DFT results

We ran v2-sregTM on orthorhombic Ti4MnCr in Cmmm (1 + 1 superlattice) and found that its density of states within about 0.4 eV of the Fermi level is 1.462 states/eV per atom.
We ran r²SCAN on tetragonal Mg2Zn2SSe3 in P-421m (2 + 2 superlattice) and found that its volume is 24 Å³ per atom.
Experiment gives AlAg (R-3m) a volume of 17.18 Å³/atom (diffraction). We ran EAM (force field) on hexagonal AlAg in P-6m2 (1 + 1 superlattice) (remark: doubtful: it relaxed to a cell whose proportions differ from the given one's by over 8%) and found that its volume is 17 Å³ per atom.
In the lab, Pd2Si (P-62m) shows a band gap of 0 eV (a metal, no gap). We ran WC on cubic Pd2Si in Fm-3m and found that its calculated band gap is 0.0 eV.
When tetragonal LaYZn2As2O2 in P4mm (1 + 1 superlattice) is calculated with GGA-PBEsol, the volume is 18 Å³ per atom.
We ran LDA on rhombohedral CsRbKCu3AsP in R3m (1 + 1 superlattice) and found that its hole mass (harmonic mean over directions) is 1.065 m_e.
We ran MACE-MPA-0 (machine-learned potential) on rhombohedral Ti2Ru3Sb2 in R3m and found that its formation energy is -0.6 eV per atom.
We ran HSE12s on monoclinic CaAu2Sn2 in C2/m and found that its calculated band gap is 0.0 eV.